Formula, Symmetry, System, Method, Remark, Result, expt.
U3Cu4Ge4, No. 12, "As at the Ge position (As_Ge) (6-fold site), 1 in 12", DFT-PBEsol, -, electronic density of states near the Fermi level (within about 0.4 eV) 1.594 states/eV per atom; electron spin polarization in an energy window around EF 75.25 %; net spin magnetization integrated over the cell 22.15 μ_B; largest single-site spin moment (m_max) 2.059 μ_B, -
(10-10) LiInSe2 surface, No. 166, 9.0 Å film, PBEsol+D3, -, E_surf 1.15 J m⁻², -
Nb4ZnSnC2, No. 187, -, PET-MAD-S 1.6 (machine-learned potential), -, E_form -0.48 eV per atom, -
(100) CsAlTe2 surface, No. 15, 11.1 Å film, DFT (r2SCAN), -, electron affinity χ 2.61 eV, -
Heusler Co2MnGa, No. 225, -, DFT-PBEsol, -, cell volume per atom 11.3 Å3/atom, -
TaCu2Al, P4/mmm, "(110) surface, 10.1 Å film", PET-OMat-S (machine-learned potential), -, E_surf 1.78 J m⁻², -
Ag4Cl3Br, I-42m, "S substituting for Cl (site 2 of 2), 1 in 12", hybrid DFT (HSE06), "doubtful: the k-mesh, or the interpolation on it, may be too coarse", ΔE_sub 2.17 eV, -
Y5C, R-3m, -, GAM, -, electronic density of states near the Fermi level (within about 0.4 eV) 1.270 states/eV per atom, -
Ni2HfGe2, I4/mmm, "(100) surface, 5.7 Å film", hybrid DFT (HSE06), -, work function 4.58 eV, -
Ti2WCu4Al, P21/m, -, AM05, doubtful: it includes the strain energy of another functional's geometry, E_form -0.01 eV per atom, -
Mn4CuS8, No. 216, -, HSEsol, not the ground state, calculated bandgap energy 0.00 eV, -
Ta2MoCo9, No. 123, "Cu at the Co position (Cu_Co) (site 3 of 4), 1 in 36", hybrid DFT (HSE06), -, electronic density of states near the Fermi level (within about 0.4 eV) 0.453 states/eV per atom, -
(10-10) Pd5Sn surface, No. 155, 6.9 Å film, DFT-PBEsol, doubtful, electronic density of states near the Fermi level (within about 0.2 eV) 1.102 states/eV per atom, -
Zn3Ta2O8, No. 15, "Sn at the Ta position (Sn_Ta), 1 in 4", DFT-PBEsol, -, calculated maximum gap around the Fermi energy 3.099 eV; calculated energy of the lowest unoccupied state relative to the highest occupied state 0.000 eV, "undoped Zn3Ta2O8 (C2/c): band gap = 4.5 eV (powder, UV-Vis diffuse reflectance)"
IrPt7, Fm-3m, "neutral Ir vacancy, 32-atom cell, Pt-rich", DFT (r2SCAN), -, E_form 1.07 eV, -
V13Pd3, No. 38, "neutral vanadium vacancy defect (Va_V) (site 4 of 7), 32-atom cell", r2SCAN+SOC, -, electronic density of states near the Fermi level (within about 0.4 eV) 1.054 states/eV per atom, -
(111) Ra2Sn surface, No. 225, 4.9 Å film, r2SCAN+SOC, -, ionization potential (IP) 2.21 eV, -
(010) CdHg4Te5 surface, No. 44, 11.5 Å film, SevenNet-l3i5+D3(BJ) (machine-learned potential), -, E_surf 0.26 J m⁻², -
Pd2Ni3GeSi3, No. 38, -, DFT-PBEsol, -, length of lattice vector a 3.583 Å; b 10.75 Å; cell length c 5.978 Å; theoretical density 7.875 g/cm3; average nearest-neighbor distance 2.371 Å; minimum interatomic distance 2.298 Å, -
TiTa2Ru4Al, R-3m, "(11-20) surface, 4.3 Å film", DFT (r2SCAN), -, electronic density of states near the Fermi level (within about 0.2 eV) 0.594 states/eV per atom, -
H2HgNCl, No. 51, -, rVV10, -, cell volume per atom 15.4 Å3/atom, -
Mo2IrCo, No. 123, -, DFT (LDA), -, electronic density of states near the Fermi level (within about 0.2 eV) 0.704 states/eV per atom; Fermi velocity averaged over the Fermi surface 4.751 10⁵ m/s, -
AgAs2, No. 14, "Au at the Ag position (Au_Ag), 1 in 8", hybrid DFT (HSE06), -, ΔE_sub 0.09 eV, -
IrPd3Ni4Si8, No. 8, -, AM05, -, electronic density of states near the Fermi level (within about 0.4 eV) 0.301 states/eV per atom, -
Ta4Mo, -, "slab model of the (100) surface, about 11 Å thick ({210} on the underlying cubic axes), with Zr for the outermost Ta", hybrid DFT (HSE06), -, work function 3.55 eV, -
(10-10) Zr6GeSb2 surface, No. 189, 13.0 Å film, r2SCAN+SOC, doubtful: it includes the strain energy of another functional's geometry, E_surf 1.58 J m⁻², -
Hf2PdH2, No. 139, -, rMS-RPBEl, -, electronic density of states near the Fermi level (within about 0.2 eV) 0.661 states/eV per atom, -
W4Ni9, R-3m, -, hybrid DFT (HSE06), -, calculated bandgap energy 0.00 eV, -
AuAl, No. 62, -, DFT (r2SCAN), -, electronic density of states near the Fermi level (within about 0.4 eV) 0.225 states/eV per atom, -
ScIn2S4, No. 74, -, optB86b-vdW, -, electronic density of states near the Fermi level (within about 0.4 eV) 0.412 states/eV per atom, -
ScTaFe4, No. 216, "neutral N interstitial (N_i), 24-atom cell, from the pure elements", hybrid DFT (HSE06), doubtful: it includes the strain energy of another functional's geometry, E_form 0.66 eV, -
BaIrO3, No. 15, "K at the Ba position (K_Ba) (10-fold site), 1 in 6", SOGGA, -, electronic density of states near the Fermi level (within about 0.4 eV) 0.627 states/eV per atom, -